Simulation summary

Cd2Mg2S3Se in #25, pressure: 2 GPa / optPBE-vdW / computed bandgap energy: 1.80 eV
fluorite-type CoSi2 in Fm-3m, -2% uniaxial strain along [111] / PBEsol+DMFT / computed bandgap energy: 0.00 eV
Rb2VMnF6 in #225 / TPSSh / computed bandgap energy: 2.77 eV
RbKGaF5 in #47 / DFT (LDA) / computed bandgap energy: 5.73 eV
NaLiZnS2 in #156 / DD-r2SCANH / computed bandgap energy: 4.03 eV; vs observed: NaLiZnS2 (alloy, P-3m1): band gap 3.41 eV (UV-Vis transmission)
KTlS3 in Cmc21 / PBE0-1/3 / computed bandgap energy: 2.72 eV
LaPd4Ag2 in #139 / LDA+SOC / computed bandgap energy: 0.00 eV
B5AlAs2Sb4 in #156 / DFT-HSE06 / computed bandgap energy: 0.00 eV